1. CaLaAsTe [R3m]: r²SCAN+rVV10 volume 30.8 Å³ per atom
2. VTeSe₄ [P-1, triclinic]: r²SCAN+rVV10 volume 24.9 Å³ per atom
3. C₄H₂₀FO₄P [I4₁/a, tetragonal]: r²SCAN+rVV10 volume 7.6 Å³ per atom
4. Sc₃PS₂ [P-3m1, trigonal]: r2SCAN volume 18.1 Å³ per atom
5. K₂HgPdF₆ [P2₁/c, monoclinic]: r2SCAN volume 17.4 Å³ per atom
6. Mg₂IrAu [P4/mmm, tetragonal]: r2SCAN volume 15.8 Å³ per atom
7. ScAu₄Zn₆ [P-6m2, hexagonal]: r2SCAN volume 17.2 Å³ per atom
8. PdAuSb₂ [P-3m1, trigonal]: r2SCAN volume 22.2 Å³ per atom
9. Sc₄Ga₃Sn [Pmm2, orthorhombic]: r2SCAN volume 20.9 Å³ per atom
10. RhIrCuSn [F-43m, cubic]: r2SCAN volume 14.7 Å³ per atom
11. NaCeMgBr₆ [P-31c, trigonal]: r²SCAN+U volume 32.1 Å³ per atom
12. Y₂ScRh₄Ge₃ [P-4m2, tetragonal]: r2SCAN volume 18.1 Å³ per atom
13. BaPb₃ [R-3m, rhombohedral]: r2SCAN volume 34.2 Å³ per atom
14. C8H16FeN4Na2O4S2 [P21/c]: r²SCAN+rVV10 volume 10.0 Å³ per atom
15. NbCuGe [I4/mmm, tetragonal]: r2SCAN volume 14.8 Å³ per atom
16. TiNiPdPt [I-4m2, tetragonal]: r2SCAN volume 13.9 Å³ per atom
17. Cu₃(PF₆)F₆ [Im-3m, cubic]: r2SCAN volume 13.3 Å³ per atom
18. Sc₄BCl₆ [Pbam, orthorhombic]: r2SCAN volume 23.9 Å³ per atom; vs experiment: volume = 23.41 Å³/atom (diffraction)
19. NbV4Ga [Cmmm]: r2SCAN volume 14.6 Å³ per atom
20. LiSrP [P-6m2, hexagonal]: r2SCAN volume 22.5 Å³ per atom
21. Ti4Fe3Rh [P4/mmm]: r2SCAN volume 13.6 Å³ per atom
22. ScRu₃Ga₄ [Pmma, orthorhombic]: r2SCAN volume 14.6 Å³ per atom
23. Sr₃Ir₄Zn₂ [C2/m, monoclinic]: r2SCAN volume 22.7 Å³ per atom
24. Ba₄FePu₃O₁₂ [P-1, triclinic]: r²SCAN+U volume 16.0 Å³ per atom
25. CaMnOSe [Cmc2₁, orthorhombic]: r2SCAN volume 19.5 Å³ per atom
26. Rh4ZnB3 [Pmmm]: r2SCAN volume 11.1 Å³ per atom
27. MoPd₂Ge₃ [Pmc2₁, orthorhombic]: r2SCAN volume 15.8 Å³ per atom
28. CaMg₃Sn₂ [C2/m, monoclinic]: r2SCAN volume 26.2 Å³ per atom
29. CaAgGa₂ [Cmcm, orthorhombic]: r2SCAN volume 20.0 Å³ per atom
30. AlB [R3m, rhombohedral]: r2SCAN volume 11.1 Å³ per atom
31. AlHf₄S₈ [F-43m, cubic]: r2SCAN volume 20.9 Å³ per atom
32. Ca2Ni4PtGe3 [P-4m2]: r2SCAN volume 16.2 Å³ per atom